Computed values

Formula; Space group; Case; Method; Result; lab value
monoclinic TiNbS4; No. 10; -; r2SCAN+rVV10; "D_calc 3.85 g/cm3; energy above the lowest-energy combination of other phases 24 meV per atom; cohesive energy E_c 5.35 eV per atom; D(E_F) 0.39 per eV per atom"; -
ScHfAu4; P4/mmm; -; r2SCAN, with independent particles; "film extinction coefficient at 248 nm 2.18; thin-film refractive index (n) at λ = 248 nm 2.73"; -
cubic V6GeAs; No. 200; -; DFT-r2SCAN; cell volume per atom 13.2 A^3/atom; -
orthorhombic PrWN3; No. 33; -; r2SCANh; total (electronic + ionic) dielectric constant 59.2; -
orthorhombic zinc selenite; No. 62; -; r2SCAN+rVV10; "modulus of elasticity in shear 50 GPa; tensile modulus 131 GPa"; -
tetragonal Ti4O5; No. 87; j: 0.9, double counting: following, kelvin: 600; r2SCAN+DMFT at 600 K with J = 0.9 eV, paramagnetic; "E_g (DMFT, paramagnetic) 0.0 eV; largest persistent on-site moment along one axis in the paramagnetic DMFT solution 0.27 μ_B; largest DMFT instantaneous on-site magnetic moment (z component) 1.50 μ_B"; -
tetragonal tin dioxide; No. 132; -; r2SCAN+rVV10; cell volume per atom 16.1 A^3/atom; SnO2 (P42/mnm): volume = 11.91 Å³/atom (diffraction)
monoclinic Ca3NdCu2Al2O10; No. 4; (10-1)-oriented surface; DFT-r2SCAN; surface energy 1.23 J/m2; -
LiTl2CrF6; P-3m1; -; DFT-r2SCAN; cell volume per atom 14.1 A^3/atom; -
cubic Hf2ReCu; No. 225; -; DFT-r2SCAN; "modulus of elasticity in shear 69 GPa; tensile modulus 183 GPa"; -
tetragonal NiTaO4; No. 109; -; r2SCAN+U; "modulus of elasticity in shear 91 GPa; tensile modulus 235 GPa"; -
Mo6IrGe; Pm-3; (312) surface; DFT-r2SCAN; work function 4.13 eV; -
tetragonal Mn6Al5Si6; No. 107; -; r2SCAN+rVV10; cell volume per atom 11.8 A^3/atom; -
InSb2; P-3m1; (02-21) surface; DFT-r2SCAN; surface energy 0.34 J/m2; -
orthorhombic Lu2Co3Ga9; No. 63; -; DFT-r2SCAN; computed energy band gap 0.00 eV; -
tetragonal thallium dilead pentabromide; No. 140; (213)-oriented surface; r2SCAN+rVV10; surface energy 0.30 J/m2; -
monoclinic ThPt15In2Sn2; No. 10; -; DFT-r2SCAN; bulk modulus B 211 GPa; -
cubic TiTaWRe; No. 216; -; DFT-r2SCAN; "modulus of elasticity in shear 76 GPa; tensile modulus 207 GPa"; -
Bi4Ta2O11; P-1; -; DFT-r2SCAN; largest principal value of the r2SCAN BTE lattice thermal conductivity tensor at room temperature 1.93 W/(m K); -
hexagonal YZrPd6; No. 194; (10-11)-oriented surface; DFT-r2SCAN; surface energy 1.77 J/m2; -
monoclinic NaLaTaVO6; No. 7; -; r2SCAN+U; bulk modulus B 170 GPa; -
orthorhombic Li3MgHf12N16; No. 71; -; DFT-r2SCAN; enthalpy of formation -1.82 eV per atom; -
rhombohedral ZrTiN2; No. 166; -; DFT-PBEsol; bulk modulus B 277 GPa; -
hexagonal tungsten dioxide; No. 194; -; r2SCAN+rVV10; net magnetic moment μ 0.00 μ_B/atom; -